CSi11 (C2) / HSE06@PBE / theoretical minimum vertical band gap 0.968 eV
Ba6TiV5O18 (P1) / PBE+U / cell volume per atom 13 Å³/atom
KSe2V (C2/c) / GGA-PBEsol / crystal density 3.776 g/cm^3 / average nearest-neighbor distance ⟨dNN⟩ 2.614 Å / cell length a 7.127 Å / unit-cell parameter b 11.82 Å / cell length c 5.653 Å / conventional unit-cell parameter β 113.7 deg
TaW6 (I4/mmm) / PET-MAD-S 1.6 (machine-learned potential) (remark: without LO-TO splitting) / highest Γ-point phonon frequency 198 cm⁻¹
HgTe5Zn4 (Imm2) / PET-MAD-S 1.6+D3(BJ) (machine-learned potential) / cell volume per atom 29 Å³/atom
AgCl6Cs2Tl (P4/mmm) / WC / theoretical band gap 0.0 eV; vs experimental value: AgCl6Cs2Tl (double perovskite, Fm-3m): band gap = 1.96 eV (direct, parity-forbidden transition)
AlAs6Ga5 (P3m1) / GGA-PBEsol / Voigt–Reuss–Hill shear modulus 41.51 GPa / Young's modulus (Voigt–Reuss–Hill average) 104.3 GPa / elastic tensor component C11 134.3 GPa / elastic tensor component C12 44.42 GPa / elastic tensor component C13 35.71 GPa
Ge2PbSi (F-43m) / GGA-PBE / bulk modulus 46 GPa
HgZn2SeTe2 (Imm2) / Stillinger-Weber (force field) / cell volume per atom 28 Å³/atom
rutile magnesium fluoride / PBE+U / cell volume per atom 11 Å³/atom; vs experimental value: volume = 10.73 Å³/atom (diffraction)
Co6NiSi4Sm2 (R-3m) / GGA-PBE / cell length a 3.834 Å / cell length c 49.44 Å
Al2As2Ga2PSb (Aem2), under biaxial strain of -4.5% in the (010) plane / GGA-PBEsol / theoretical band gap 0.0 eV
CoFe2Mn (P2/m), under biaxial strain of +2% in the (001) plane / GGA-PBE / cell length a 2.509 Å / unit-cell parameter b 4.081 Å / cell length c 4.625 Å / crystal density 8.026 g/cm^3 / average nearest-neighbor distance ⟨dNN⟩ 2.426 Å / shortest center-to-vertex distance in the Fe coordination polyhedron 2.416 Å
cubic perovskite BaNbO3, uniaxial strain ∥ [110]: -0.75% / GGA-PBE / cell volume per atom 14 Å³/atom; vs experimental value: unstrained BaNbO3 (Pm-3m): volume = 13.18 Å³/atom (diffraction)
GeO2Sn (P4mm) / r²SCAN+rVV10 / theoretical band gap 0.9 eV
GeSnTe2 (Cm) / PW91 / theoretical minimum vertical band gap 0.476 eV
bismuth monotelluride (BiTe) (P-3m1) / PBE+D3 / elastic tensor component C44 31.97 GPa / ν (Hill average) 0.232
O6SnSr2Ti (Fm-3m), under biaxial strain of +2% in the (001) plane / GGA-PBE / theoretical minimum vertical band gap 2.822 eV
GeSi7 (R3m) / GGA-PBE / enthalpy of formation 0.0 eV per atom
Pt (Fm-3m) / GFN1-xTB (tight binding) / elastic tensor component C11 198.6 GPa / elastic tensor component C12 191.4 GPa / elastic tensor component C44 -24.17 GPa; vs experimental value: C11 = 347 GPa (fcc), C12 = 250.7 GPa (single crystal, 300 K), C44 = 77 GPa (extrapolated to 0 K)
BaCa2O12SrTi4 (I4/mmm), under biaxial strain of +3% in the (001) plane / GGA-PBE / cell volume per atom 13 Å³/atom
B3 aluminum arsenide, uniaxial strain ∥ [001]: +1.5% / GGA-PBE / crystal density 3.571 g/cm^3 / average nearest-neighbor distance ⟨dNN⟩ 2.488 Å / shortest center-to-vertex distance in the Al coordination polyhedron 2.488 Å / longest Al bond length in the first coordination shell 2.488 Å / average transverse strain -0.468 %; vs experimental value: unstrained AlAs (zincblende, F-43m): density = 3.76 g/cm³
Nb2O10Zr3 (R-3m), 2 GPa / GGA-PBE (remark: doubtful) / density of states within about 0.4 eV of the Fermi energy 0.497 states/eV per atom
C14 HfFe2 (P63/mmc) / PET-OMat-S (machine-learned potential) / cell volume per atom 14 Å³/atom
alpha-calcium pentafluoroaluminate (C2/c), strained +3% in shear between [001] and [010] / GGA-PBE / average nearest-neighbor distance ⟨dNN⟩ 1.874 Å / shortest center-to-vertex distance in the Al coordination polyhedron 1.777 Å / longest Al bond length in the first coordination shell 1.907 Å
rhombohedral antimony (R-3m), uniaxial strain ∥ [11-20]: +1% / GGA-PBEsol (remark: without LO-TO splitting) / highest Γ-point phonon frequency 139 cm⁻¹; vs experimental value: unstrained Sb (rhombohedral beta-antimony, R-3m): highest zone-centre phonon = 150.1 cm⁻¹ (Raman microscopy)
BP2Sb (P-3m1) / r²SCAN+rVV10 / density of states within about 0.2 eV of the Fermi energy 0.195 states/eV per atom
Mn4SeTe3 (R-3m) / GGA-PBEsol / highest spin moment of any atom 3.937 μ_B
O6Si2Sn (C2) / r2SCAN meta-GGA (remark: doubtful) / harmonic average of the effective mass of holes over crystal directions 3.073 m_e
WMoGeSi3 (Cm) / revPBE / theoretical band gap 0.0 eV
Al5Co3 (Pm), under biaxial strain of +2% in the (001) plane / GGA-PBE / density of states within about 0.2 eV of the Fermi energy 0.691 states/eV per atom
InN3ScY (P3m1), +1.6% biaxial strain parallel to (10-10), zero out-of-plane strain / WC / theoretical minimum vertical band gap 1.927 eV